First-principles data

| Crystal | Space group | System | Method | Remark | Result | lab value |
|---|---|---|---|---|---|---|
| MgCa3 | Pm-3m | - | DFT-PBEsol | without LO-TO splitting | ω_max(Γ) 191 1/cm | - |
| Cr2HfN | P4/nmm | - | optB88-vdW | - | computed E_gap 0.00 eV | - |
| Ge2Sn2TeSSe2 | Cm | - | DFT-PBEsol | - | volume per atom 24.6 Å3/atom | - |
| NbTaCs2O6 | Imm2 | - | MACE-MPA-0 (machine-learned potential) | without LO-TO splitting | ω_max(Γ) 856 1/cm | - |
| SnRh3Sr2 | R-3m | - | PET-OMat-S (machine-learned potential) | - | formation energy -0.44 eV/atom | - |
| Sc4CuAg3 | Im-3m | - | DFT-PBEsol | - | calculated density 6.280 g/cc; mean nearest-neighbour distance 2.898 Å; a 6.693 Å; mean bond length at the Ag site for 8-fold coordination 2.898 Å; mean bond length at the Cu site for 8-fold coordination 2.898 Å | - |
| YNbO4 | P2/c | at 2.5 GPa | DFT-r2SCAN | - | longest O–X distance (X = first-shell neighbor) 1.956 Å; volumetric strain -1.522 % | - |
| GaLi3Ca2 | Cm | on the lattice of Ca2Au3Ga | DFT-HSE06 | - | computed E_gap 0.00 eV | - |
| GaInN2 | P-4m2 | at 15 GPa | B3PW91 | - | computed E_gap 2.08 eV | In0.5Ga0.5N (alloy, wurtzite, P63mc): band gap = 1.75 eV (film, 295 K, optical absorption) |
| SnSi8C | R3m | - | PET-OMat-S (machine-learned potential) | - | lowest optical phonon frequency at Γ (imaginary shown as negative) 37.43 1/cm | - |
| InVZrC | P-3m1 | - | DFT-PBEsol | - | bulk resistivity at room temperature 48.5 μΩ-cm | - |
| TaNbSi3C5 | P3m1 | at 6 GPa | HISS+SOC | - | volume per atom 11.4 Å3/atom | - |
| AlB2N2P | I-4m2 | - | DFT-PBEsol | doubtful | low-frequency dielectric constant 11.4 | - |
| Al2Ge | P-3m1 | - | BEEF-vdW | without LO-TO splitting | ω_max(Γ) 226 1/cm | - |
| Zn4MoZr | F-43m | +1% biaxial strain in the (111) plane, other dimensions held | rMS-RPBEl | - | N(E) within ~0.2 eV of E_F 0.469 states/eV per atom; ΔE vs. the undeformed cell 1.678 meV atom⁻¹; avg. in-plane stress (+ = tension) 3.064 GPa | - |
| Mg3MoP4 | Pmn21 | +1% uniaxial strain along [100] | TM | - | ΔE vs. the undeformed cell 0.239 meV atom⁻¹; σ (uniaxial, tension positive) 0.337 GPa | - |
| MnMo2W | F-43m | - | MS2 | - | volume per atom 14.4 Å3/atom | - |
| EuGe2-type BaSi2 | - | +1.2% uniaxial strain along [0001] | DFT-r2SCAN | - | volume per atom 25.8 Å3/atom | unstrained BaSi2 (P-3m1): volume = 25.20 Å³/atom (diffraction) |
| IrRbSe2 | R3m | - | SevenNet-l3i5 (machine-learned potential) | - | formation energy -0.56 eV/atom | - |
| ZrGeO4 | I4_1/amd | +0.5% biaxial strain in the (001) plane | rigid-ion Morse (force field) | - | volume per atom 11.9 Å3/atom | unstrained ZrGeO4 (I41/a): volume = 10.41 Å³/atom (diffraction) |
| CdBe4Te5 | I-4m2 | +1.6% uniaxial strain along [001], other dimensions held | DFT-HSE06 | without LO-TO splitting | ω_max(Γ) 516 1/cm | - |
| SiO2 | C222_1 | at 2 GPa | DD-r2SCANH | - | computed smallest direct gap 10.42 eV | SiO2 (P42/mnm) at ambient pressure: optical gap = 8.75 eV (single crystal, 290 K, optical absorption threshold) |
| CaAuAl6 | P4/mmm | - | DFT-HSE06 | without LO-TO splitting | ω_max(Γ) 416 1/cm | - |
| Hg2GeSiAs4 | I-4 | +1% uniaxial strain along [001] | SOGGA | without LO-TO splitting | ω_max(Γ) 367 1/cm | - |
| Y2SeOF2 | P4mm | - | DFT-r2SCAN | - | calculated density 5.377 g/cc; mean nearest-neighbour distance 2.278 Å; mean bond length at the O site for 5-fold coordination 2.720 Å; mean bond length at the Se site for 5-fold coordination 2.780 Å | - |
| Ga2Te3 | I4_1md | -0.75% biaxial strain in the (001) plane | rev-vdW-DF2 | - | ΔE vs. the undeformed cell 0.842 meV atom⁻¹; avg. in-plane stress (+ = tension) -0.456 GPa | - |
| Pt3Cu | I4/mmm | on the lattice of Co3Cu | r2SCAN+rVV10 | - | N(E) within ~0.2 eV of E_F 0.772 states/eV per atom; Fermi velocity averaged over the Fermi surface 3.922 10⁵ m/s | - |
| B3 ZnO | - | +0.8% biaxial strain in the (110) plane | r2SCAN0 | - | computed E_gap 3.33 eV | unstrained ZnO (zinc blende, F-43m): band gap = 3.27 eV |
| Cd4PbSe5 | I-4 | - | PET-OMAD-S (machine-learned potential) | without LO-TO splitting | ω_max(Γ) 185 1/cm | - |
| Ta3Mn | Cmmm | on the lattice of W3Mn | DFT-HSE06 | - | computed E_gap 0.00 eV | - |
| MoW2Ta3 | P2/m | - | optB88-vdW | - | N(E) within ~0.2 eV of E_F 0.703 states/eV per atom | - |
| KTlH2F4 | I422 | - | r2SCAN+SOC | - | computed smallest direct gap 5.012 eV | - |